DFT results

- FeMn2CSn [P4/mmm], -1.5% uniaxial strain along [100]: GGA-PBE lattice constant c 3.912 Å, density 8.500 g/cm³, mean distance to the nearest neighbour 2.087 Å, shortest distance from Sn to its first shell of neighbours 2.721 Å, longest distance from Sn to its first shell of neighbours 2.754 Å, mean transverse strain 0.230 %
- ordered In0.5Al0.5N [P3m1, trigonal], -3% uniaxial strain along [0001]: LDA hole mass (harmonic mean over directions) 0.503 m_e
- Al2 Ga1 In1 O6 [R3, rhombohedral], +1% biaxial strain in the (0001) plane: GGA-PBE static dielectric constant 14.4
- Li3PAs2Cl2 [Fmm2], at 3 GPa: GGA-PBEsol lattice constant a 7.333 Å, lattice constant b 11.30 Å, lattice constant c 6.598 Å, density 3.311 g/cm³, mean distance to the nearest neighbour 2.368 Å, mean distance from the P site to its 7 nearest neighbours 2.705 Å
- cubic perovskite lead metastannate, +2% uniaxial strain along [001]: GGA-PBE (remark: doubtful) hole mass (harmonic mean over directions) 1.502 m_e
- thallium(I) oxide (Tl2O), two-dimensional (2D) nanosheet, +3% biaxial strain in its plane: r²SCAN electron affinity 3.54 eV
- Ba1 O6 Pb1 Zr2 [Pmm2, orthorhombic]: GGA-PBE volume 15.2 Å³/atom
- ordered In0.75Al0.25As [Cm, monoclinic], Cm order with 46% unlike pairs: r²SCAN volume 26.9 Å³/atom
- cubic spinel CuRh2O4, +1% biaxial strain in the (001) plane: r²SCAN largest spin moment on one atom 0.372 μB; vs experimental value: CuRh2O4 (I41/amd): ordered moment = 0.56 μB (for Cu, reduced by quantum fluctuations, at 4 K, by neutron diffraction, on a powder)
- ordered Hf0.2Ti0.8N [R-3m, rhombohedral], +2% biaxial strain in the (0001) plane: GGA-PBEsol strain normal to the (0001) plane -1.482 %
- Sc2CaS4 [Fd-3m]: GGA-PBE calculated smallest direct gap 1.961 eV
- ordered CGe0.5Si2.5 [Cm, monoclinic]: PET-MAD-S 1.6 (machine-learned potential) formation energy 0.43 eV/atom
- cubic indium nitride: GFN1-xTB (tight binding) volume 17.4 Å³/atom; vs experimental value: InN (P63mc): volume = 15.39 Å³/atom (diffraction)
- ordered KI0.5Br0.5 [P4/mmm, tetragonal]: GGA-PBE (remark: doubtful) hole mass (harmonic mean over directions) 0.937 m_e
- N2 O1 Zr2 [I4/mmm, tetragonal]: GGA-PBEsol (remark: doubtful) hole mass (harmonic mean over directions) 0.656 m_e
- Co1 Ti1 [P4/mmm, tetragonal], at 9 GPa: GGA-PBEsol density of states within about 0.4 eV of the Fermi level 1.133 states/eV per atom, spin polarisation near the Fermi level 6.76 %